According to PBE, a substitutional Fe impurity at the Hf site (Fe_Hf) in BaSrHf₂O₆ in Cmmm, #65 (25% Fe) has a total spin magnetic moment of the cell of 4 μB and a largest local spin magnetic moment μ_spin of 3.130 μB.
According to PET-OMat-S (machine-learned potential), copper in Fm3̄m, #225 has a Voigt–Reuss–Hill shear modulus of 48.93 GPa, an E_VRH of 132.0 GPa, a C11 of 177.9 GPa, a C12 of 128.9 GPa, a C44 of 77.52 GPa and a ν (Hill average) of 0.349. Experimentally, it has a shear modulus of 47 GPa (298 K), a Young's modulus of 125 GPa (fcc, 298 K), a C11 of 171 GPa (single crystal, 298 K), a C12 of 121.4 GPa (cubic, single crystal, 298 K), a C44 of 75 GPa (single crystal, 300 K) and a Poisson's ratio of 0.36 (298 K).
At the PBEsol level, Zr2CoFeIn in Cmmm shows a magnetic moment per atom of 0.25 μB/atom.
According to PBEsol, a neutral Mo antisite on the W site (Mo_W) in WMoO₆ in P4/n, #85 (32-atom cell, from the pure elements) has a formation energy of 0.77 eV.
At the SCAN level, a neutral Si-on-Ge antisite (site 4 of 4) in Ge4Si in Imma (30-atom cell, Si-rich) (remark: doubtful: it includes the strain energy of another functional's geometry) shows a formation energy of 0.05 eV.
At the rVV10 level, a neutral vacancy on the Nb sublattice (v_Nb) in VNbCN in P3m1, #156 (under -1.5% of biaxial strain in the (0001) plane, 36-atom cell, from the pure elements) (remark: doubtful: it includes the strain energy of another functional's geometry) shows a formation energy of 2.06 eV.
According to HSE03, a neutral W antisite on the Se site (W_Se) (next to 3 Mo) in WMoS₂Se₂ in P3m1, #156 (24-atom cell) (remark: doubtful) has a calculated largest energy gap near the Fermi level of 0.338 eV. When WMoS2Se2 (alloy, P63/mmc) is measured, the optical gap is 1.74 eV (nanostructure, UV-Vis absorbance).
At the PBE level, SnSiO₄ in P4̄2₁m, #113 shows a mean atomic volume of 10.2 Å³ per atom.
At the PBE+D3(BJ) level, a sheet of BiSbTe3 in R3m (3 layers) shows an energy of cleavage of 0.47 J/m^2.
At the HSE06@PBE level, NaLiTaNbS₆ in R3, #146 shows a calculated VBM–CBM gap of 1.86 eV.
According to MACE-MPA-0 (machine-learned potential), SrPb₂Ti₃O₉ in P4mm, #99 has a bulk elastic modulus of 63 GPa.
At the PBE+D3(BJ) level, an ultrathin sheet of BiIn₂SbTe₆ in Cm, #8 (1 layer) shows a mean NN distance of 2.969 angstrom, an out-of-plane distance between the outermost atoms of 7.297 angstrom, a unit-cell parameter a of 4.271 angstrom and a unit-cell edge length b of 7.330 angstrom.
At the PBEsol+D3(BJ) level, Na6ZnGe2 in C2/m (remark: doubtful: it includes the strain energy of another functional's geometry) shows a formation energy from the elements of -0.10 eV/atom.
At the PBE level, MgZn₄Te₅ in R3m, #160 shows an electron effective mass m* of 0.09 mₑ.
At the rev-vdW-DF2 level, a substitutional Hf impurity at the Sn site (Hf_Sn) (site 3 of 3) in Sn₃S₂Se₄ in P3m1, #156 (1 in 12) shows a calculated largest energy gap near the Fermi level of 0.284 eV and a calculated energy of the lowest unoccupied state relative to the highest occupied state of 0.284 eV.
According to PBE, Sb substituting for Se (site 2 of 3) in Mo2SSe3 in P3m1 (1 in 12) (remark: doubtful: it includes the strain energy of another functional's geometry) has a substitution energy of 1.83 eV.
According to PBE, Ta₂NbGe₃Si₃ (001) in C2, #5 (20.0 Å film) has an electronic density of states near the Fermi level (within about 0.2 eV) of 0.487 states/eV per atom.
According to MACE-MPA-0 (machine-learned potential), a neutral Si-on-Ni antisite in W2Ni3Si in P63/mmc (36-atom cell, from the pure elements) has a formation energy of -0.66 eV.
At the WC level, InGa2Al2P2As3 in Pm (remark: doubtful: it includes the strain energy of another functional's geometry) shows a mixing energy relative to Ga₃Al₂P₂As₃ and In₃Al₂P₂As₃ in the Cm structure of -0.404 meV atom⁻¹.
At the PBE level, L12 Ni₃Fe (111) (10.2 Å film) shows a surface energy γ of 2.02 J/m^2.
According to r²SCAN, osmium disulfide (100) in Pnnm, #58 (4.5 Å film) has a calculated VBM–CBM gap of 0.00 eV. In the lab, bulk OsS2 (pyrite, Pa-3) shows an optical gap of 2.0 eV (polycrystal).
According to PBEsol, Ti₃CuAl₂ (001) in P2/m, #10 (13.6 Å film) has a work function of 4.22 eV.
According to PBE, Fe₃CoPdNi (010) in Amm2, #38 (3.7 Å film) has a magnetic moment per atom of 1.97 μB/atom.
At the r²SCAN level, a sheet of In3AlGa2Se4Te2 shows a mean NN distance of 2.547 angstrom, an out-of-plane distance between the outermost atoms of 5.510 angstrom, a unit-cell parameter a of 3.992 angstrom, a unit-cell edge length b of 20.73 angstrom, an average distance from Ga to its 4 nearest neighbors of 2.560 angstrom and an average distance from Al to its 4 nearest neighbors of 2.510 angstrom.